Computed values

- tetragonal NbO4Sc (P-4m2, No. 115): GLLB-SC calculated band gap 3.99 eV [observed: NbO4Sc (monoclinic wolframite-type, P2/c): band gap = 4.8 eV (powder, UV-vis diffuse reflectance)]
- rhombohedral CNTaTi (R3m, No. 160): r2SCAN meta-GGA formation energy -1.27 eV/atom
- cubic Al2MgS4 (Fd-3m, No. 227): WC electron effective mass 0.39 m_e
- monoclinic C5GeSnTi5 (Cm, No. 8): DFT (PBE) calculated band gap 0.00 eV
- defect pyrochlore CsO6W2, -3% isotropic strain within the (001) plane: DFT (PBEsol) density of states within about 0.4 eV of the Fermi level 0.496 states/eV per atom, energy relative to the unstrained cell 23.08 meV/atom, mean in-plane stress, positive in tension -7.992 GPa
- Pb2SnTiO6 (Pmm2): DFT (PBE) formation energy -1.82 eV/atom
- tetragonal O5SnW (I4mm, No. 107): HSE06 hybrid DFT calculated smallest direct gap 3.852 eV
- HfO2 (P42/nmc): MACE-MPA-0 (machine-learned potential) energy relative to the Pbca structure 38.75 meV/atom